At the PET-OMAD-S (machine-learned potential) level, Sc2Te3 (Immm) shows a G_Hill of 27.14 GPa, a VRH-averaged elastic modulus E of 64.17 GPa, a Poisson's ratio (Voigt–Reuss–Hill average) of 0.182, an isotropic aggregate V_P of 3.573 km s⁻¹, a shear sound speed (polycrystalline) of 2.227 km s⁻¹ and a Debye temperature (elastic) of 238.7 K.

At the r²SCAN level, In4Te3N (Pm-3m) (remark: doubtful: the cell and its end members may not have kept one structure) shows an energy of mixing ΔE_mix (reference states: InTe and InN, both in space group Fm-3m) of 522.5 meV/atom.

According to GGA-PBEsol, LaPtBiO6 (P312) has a compression modulus of 132 GPa.

According to RS-DDH, Mg3Cd3Se2Te4 (P3m1) has a theoretical VBM–CBM gap of 1.96 eV.

According to r²SCAN+rVV10, Ga2Te5 (Cmc21) (remark: doubtful) has a hole effective mass m_h* harmonically averaged over directions of 0.492 mₑ.

At the PET-OMat-S+D3(BJ) (machine-learned potential) level, HfSnS4 (P3m1) (+4.5% uniaxial strain along [1-100], other dimensions held) (remark: without LO-TO splitting) shows a maximum zone-center phonon frequency (no LO-TO splitting) of 339 cm⁻¹.

According to mTASK, Ce2O2S (P-3m1) (on the lattice of Sm2O2S) has a net magnetization of 0.40 μB per atom.

According to rVV10, W2O2IBr3 (P1) (remark: doubtful: it relaxed to a cell whose proportions differ from the given one's by over 8%) has a DOS within ~0.2 eV of E_F of 0.302 states/eV per atom.

According to LDA, MgTaRu2 (P4/mmm) has a theoretical VBM–CBM gap of 0.00 eV.

According to rev-vdW-DF2, FrNaCuPo2 (I-4m2) has a DOS within ~0.2 eV of E_F of 0.690 states/eV per atom.

At the r²SCAN level, NiPd5 (Cmmm) (remark: doubtful: the run may have ended in a false, metastable or unconverged electronic or spin state; without LO-TO splitting) shows a maximum zone-center phonon frequency (no LO-TO splitting) of 225 cm⁻¹.

At the MACE-MPA-0 (machine-learned potential) level, ScGa2AlSb4 (C2/m) shows a compression modulus of 45 GPa.

According to GGA-PBEsol, ScNi (Pm-3m) has a theoretical VBM–CBM gap of 0.00 eV.

According to LDA, Sn2Pb3SeTe4 (R3m) (remark: doubtful: it includes the strain energy of another functional's geometry) has a ΔE_f of -0.35 eV/atom.

At the GGA-PBEsol level, Sr2YAgF8 (I4/mmm) shows an ε(0) of 8.6.

At the r²SCAN+D3(BJ)-ATM level, Be2Zn2Te3Se (Pm) shows an electron band mass of 0.36 mₑ.

At the EAM (force field) level, Ag2Al7 (P-31m) (remark: without LO-TO splitting) shows a maximum zone-center phonon frequency (no LO-TO splitting) of 265 cm⁻¹.

At the GGA-PBEsol level, NaMgSb (P4/nmm) shows a V/N of 27.1 Å³/atom. Experiment gives it a volume of 27.57 Å³/atom (diffraction).

According to GGA-PBEsol, InAl4As3Sb2 (Imm2) has a hole effective mass m_h* harmonically averaged over directions of 0.167 mₑ, a G_Hill of 31.59 GPa, a VRH-averaged elastic modulus E of 80.75 GPa, a Poisson's ratio (Voigt–Reuss–Hill average) of 0.278 and a H_V (empirical estimate) of 4.771 GPa.

At the HSE06 level, Cu2InBSe4 (I-4) shows a cell length a of 5.552 Å, a c lattice constant of 10.80 Å, a volumetric mass density of 5.674 g/cm^3, a mean nearest-neighbour (NN) spacing of 2.239 Å and an average Se nearest-neighbor distance of 2.081 Å.

According to HISS, MnWO4 (P-1) (on the lattice of CuWO4) has a maximum site-projected spin moment of 4.329 Bohr magnetons. In experiments on unstrained MnWO4 (wolframite, monoclinic P2/c), the ordered moment is 4.5 μB (for Mn, 9 K, neutron diffraction).

According to PET-OMat-S (machine-learned potential), Ag2ZnGeTe4 (I-4) has a V/N of 31.5 Å³/atom.

At the HSE06 level, Pb3SrNb2O9 (P-3m1) (on the lattice of Ba3SrNb2O9) shows a theoretical VBM–CBM gap of 3.81 eV.

According to GGA-PBEsol, Pb2CdSnTe4 (P4mm) has a ΔE_f of -0.31 eV/atom.

According to HSE06, Sr2GeSe4 (P21/m) has a theoretical VBM–CBM gap of 2.34 eV. In the lab, Sr2GeSe4 (Ama2) shows a band gap of 2.0 eV (optical).

At the MS-B86bl level, GaBiS2 (P2/c) shows a V/N of 22.9 Å³/atom.

According to r²SCAN, ZrHf2Mo (P4/mmm) has a DOS within ~0.2 eV of E_F of 1.445 states/eV per atom, an average electron speed at the Fermi level of 3.484 10⁵ m/s, a direction-averaged Drude plasma frequency of 5.293 eV, an in-plane Drude plasma frequency of 5.838 eV, an ω_p ∥ c of 3.984 eV and a ρ × λ (directional average) of 7.129 10⁻¹⁶ Ω m².

According to PBEsol+D3, AgZnAsO4 (I-4) (remark: doubtful: it includes the strain energy of another functional's geometry) has a ΔE_f of -1.06 eV/atom.

At the PET-OMAD-S (machine-learned potential) level, GaBP2 (P-4m2) (at 8 GPa) shows a V/N of 14.5 Å³/atom.

According to PBEsol+U, BaRuAsO6 (P312) (remark: not the ground state) has a net magnetization of 0.31 μB per atom.

At the GGA-PBEsol level, CsRb3Cl8 (Cm) shows a volumetric mass density of 2.639 g/cm^3, a mean nearest-neighbour (NN) spacing of 2.704 Å, a cell length a of 18.16 Å, a b-axis length of 6.192 Å, a c lattice constant of 8.495 Å and a β (conventional cell) of 117.6 deg.

At the vdW-DF level, In3GaAlAs5 (R3m) shows a theoretical VBM–CBM gap of 0.00 eV.